DFT results

crystal, symmetry, case, experimental value, method, result
RbIrNbO6, Cm, -, -, DFT-r2SCAN, formation enthalpy -1.81 eV/atom
Na2O6TaW, R-3, -, -, DFT-PBEsol, "phonon contribution to the resistivity at T = 300 K along the best-conducting axis, including spin-orbit effects 12.46 μΩ-cm; electrical resistivity anisotropy ratio (max/min) including spin-orbit coupling 1.03; electrical resistivity due to phonon scattering at 77 K in the Ziman approximation, with spin-orbit interaction 0.85 μΩ-cm; temperature coefficient of resistivity (TCR) due to electron-phonon scattering at 300 K, including spin-orbit interaction 0.496 % per K; Drude scattering time τ at 300 K (with SOC) 24.6 fs; Drude plasma frequency ωp from PBEsol with SOC 3.95 eV"
HgMg6Zn3, P63mc, -, -, DFT-r2SCAN, "bandwidth of hyperbolic dispersion 0.00 eV; CIELAB chroma C*ab 1; L* 92; a* (+ red, − green) 0.00; yellowness (b*) 1; minimum plasma energy over polarizations 4.29 eV"
Lu3O6Y, R3, temperature: 300, -, DFT-HSE06, "κL along c at 300 K (HSE06, phonon BTE) 10.58 W m⁻¹ K⁻¹"
OTi6, P-31c, -, volume 15.49 Å³/atom (diffraction), DFT-r2SCAN, V/N 15.2 Å^3/atom
KLiMgS4Si, I-4, -, -, r2SCAN+rVV10, bulk modulus B 39 GPa
YGeTe3, Cmc21, -, -, r2SCAN+rVV10, crystallographic density Dx 5.30 g/cm3; energy relative to competing phases 5 meV per atom; cohesive energy (E_coh) 4.04 eV/atom
As12CdMg3S2Si6Zn4, P1, "gap: own, wavelength: 589, thickness: 500", -, "r2SCAN with independent particles and r2SCANh's gap, at 589 nm", refractive index at 589 nm (for photon energies below the direct gap) 3.24; optical birefringence at λ = 589 nm (provided ħω is below the direct bandgap) 0.064
wurtzite ZnS, P63mc, -, "shear modulus 33.3 GPa (single crystal), Young's modulus 87.3 GPa (single crystal)", DFT-r2SCAN, modulus of rigidity (G) 35 GPa; Young's modulus E 92 GPa
Mg3Zr12N16, R-3m, -, -, DFT-r2SCAN, crystallographic density Dx 6.22 g/cm3; energy relative to competing phases 17 meV per atom; cohesive energy (E_coh) 6.63 eV/atom; density of states at the Fermi level 0.15 per eV per atom
spinel tin(IV) nitride, Fd-3m, -, -, DFT-r2SCAN, formation enthalpy 0.08 eV/atom
(100)-oriented Ge3In3Li2 surface, I-4m2, -, -, DFT-PBEsol, γ_surf 0.72 J m-2
TmFe4Si2, Pnnm, (120) surface, -, DFT-r2SCAN, γ_surf 1.98 J m-2
GeO3Ti, R3m, -, -, r2SCAN+rVV10, formation enthalpy -2.44 eV/atom
AcAs, Fm-3m, "temperature: 300, bands: hse06, carriers: holes, doping: 19", -, "AMSET without the carriers' screening of phonons (r2SCAN's bands fitted to HSE06's, with spin-orbit coupling)", "Seebeck coefficient calculated with AMSET at 300 K and a hole concentration of 10¹⁹ cm⁻³ 221 uV/K; maximum p-type power factor at 300 K from AMSET 13.4 μW/(cm K²); p-type PF_max (AMSET, best axis, 300 K) 13.4 μW/(cm K²); best-to-worst-axis S²σ ratio at 300 K from AMSET, at the hole concentration that maximises the best-axis S²σ 1.0; p-type zT_max at 300 K for an assumed κ_lat 0.22"
potassium cuprate(III), C2/m, -, -, r2SCAN+U, crystallographic density Dx 3.81 g/cm3; energy relative to competing phases 56 meV per atom